Calculated properties

According to DFT-r2SCAN, Li2O7Pd3 (C2/m) has a V/N of 10.8 Å³/atom.
According to DFT-r2SCAN, B3Re5V (C2) (no spin) has a V/N of 11.3 Å³/atom.
According to DFT-HSE06, InTiO3 (P-31m) has a V/N of 15.5 Å³/atom.
According to DFT-r2SCAN, In2Ir2Sr (I4/mmm) has a V/N of 22.5 Å³/atom.
According to r2SCAN+rVV10, barium hexaselenodiphosphate(IV) (P21/c) has a V/N of 28.6 Å³/atom. Measurements on Ba2P2Se6 (P21/c) find a volume of 28.68 Å³/atom (diffraction).
According to r2SCAN+rVV10, Ba2GdKTe4 (I-4m2) has a V/N of 39.0 Å³/atom.
At the DFT-PBE level, FeTa2O6 (P42/mnm) shows a V/N of 11.8 Å³/atom. Experiment gives it a volume of 11.52 Å³/atom (diffraction).
At the DFT-r2SCAN level, La2PbPt2 (P4/mbm) shows a V/N of 25.3 Å³/atom.
According to DFT-r2SCAN, C2N2Ta3U (P63/mmc) has a V/N of 11.8 Å³/atom.
At the DFT-r2SCAN level, K3Fe2Ge2S8 (P-1) shows a V/N of 25.5 Å³/atom.
At the DFT-r2SCAN level, B2Os3Re (P3m1) shows a V/N of 11.7 Å³/atom.
According to r2SCAN+U, MnMo2O7 (Pnnm) has a V/N of 20.4 Å³/atom.
At the DFT-r2SCAN level, RuTeTh (F-43m) shows a V/N of 24.9 Å³/atom.
At the DFT-r2SCAN level, BaS2Zn (C2/c) shows a V/N of 25.1 Å³/atom.
According to DFT-r2SCAN, Ca2HgPt2 (C2/c) has a V/N of 22.2 Å³/atom.
At the DFT-PBE level, CeIr3 (Pm-3m) shows a V/N of 17.0 Å³/atom. As measured, CeIr3 (R-3m) has a volume of 17.65 Å³/atom (diffraction).
According to DFT-HSE06, Al2LiNaTe4 (Pc) has a V/N of 32.5 Å³/atom.
At the optB86b-vdW level, vacancy-ordered double perovskite Cs2SnCl6 (Fm-3m) shows a V/N of 30.5 Å³/atom. Experiment gives it a volume of 30.78 Å³/atom (diffraction).
According to DFT-r2SCAN, Hf3Os4W (I4/mmm) has a V/N of 16.5 Å³/atom.
According to DFT-r2SCAN, Ge6Ru7Zr4 (Im-3m) has a V/N of 15.8 Å³/atom.
According to DFT-r2SCAN, C2CdO6Rb2 (R-3m) has a V/N of 14.3 Å³/atom.
At the r2SCAN+U level, AgFeO6Sr2 (I4/m) shows a V/N of 12.2 Å³/atom.
At the DFT-r2SCAN level, orthorhombic perovskite potassium cadmium trifluoride shows a V/N of 16.2 Å³/atom. As measured, KCdF3 (Pnma) has a volume of 16.13 Å³/atom (diffraction).
According to DFT-PBE, BaPdF2 (Fm-3m) has a V/N of 17.2 Å³/atom.